MnCrP (P4/nmm) | PET-OMat-S (machine-learned potential) | lowest optical phonon at the zone centre (negative if imaginary): 192.3 cm⁻¹
Ni₃PtGeSi₃ (Pm) | DFT-LDA | density of states within about 0.2 eV of the Fermi level: 0.315 states/eV per atom
SnCuInAg (Pm), -3% uniaxial strain along [001] | GGA-PBEsol | lattice constant a: 5.615 Å | lattice constant b: 4.243 Å | lattice constant c: 6.514 Å | density: 8.669 g/cm³ | mean distance to the nearest neighbour: 2.695 Å | shortest distance from Ag to its first shell of neighbours: 2.690 Å
PtRb₂C₂ (P-3m1), on the lattice of Cs2PtC2 | HSE06@PBE | computed band gap: 1.69 eV
PtPb4 (P4/nbm), -1.5% biaxial strain in the (100) plane | GGA-PBE | volume: 27.8 Å³ per atom; vs experiment: unstrained PtPb4 (P4/nbm): volume 26.55 Å³/atom (diffraction)
SnGe (P63mc), +2.4% uniaxial strain along [0001], other dimensions held | DFT-LDA | density of states within about 0.2 eV of the Fermi level: 0.041 states/eV per atom | energy relative to the unstrained cell: 5.977 meV/atom | uniaxial stress, positive in tension: 2.809 GPa
rhombohedral Bi (R-3m), +1.5% biaxial strain in the (0001) plane | PET-MAD-S 1.6 (machine-learned potential) | volume: 37.1 Å³ per atom; vs experiment: unstrained Bi (R-3m): volume 34.99 Å³/atom (4 K, diffraction)
antiperovskite Sc3InN (Pm-3m), +0.5% biaxial strain in the (001) plane | MS2 | density of states within about 0.2 eV of the Fermi level: 0.496 states/eV per atom
anti-K2NiF4-type Ca₄P₂O, +2.25% biaxial strain in the (110) plane, other dimensions held | DFT-LDA | electron effective mass: 0.28 electron masses
GaTlSeTe (Fmmm), +2% uniaxial strain along [100] | PET-OMat-S (machine-learned potential) | energy relative to the unstrained cell: 2.358 meV/atom | uniaxial stress, positive in tension: 1.231 GPa
AuPt₂Fe (P4/mmm) | EAM (force field) (remark: not the ground state) | bulk modulus: 245 GPa
Zr₃Se₄Te₂ (P-3m1) | PBE+D3(BJ) | formation energy: -1.19 eV per atom
ordered AlP₀.₅As₀.₅ (P-4m2) | GW (G0W0 from PBE) | computed band gap: 1.92 eV
Ga₃PAs₂ (Cm), Cm order with 50% unlike pairs | PET-OMat-S (machine-learned potential) | volume: 22.8 Å³ per atom
BiSbTe₃, 2D sheet | DFT-LDA | electron affinity: 4.57 eV
Janus SnSSe (P3m1), +3.6% uniaxial strain along [11-20], other dimensions held | HSE | computed smallest direct gap: 1.682 eV